When Li₂MoO₄ (lithium molybdate) in I4̄ is calculated with r2SCANh, the atomic volume is 13.2 A^3/atom. Measurements on Li2MoO4 (R-3) find a volume of 13.49 Å³/atom (150 K, diffraction).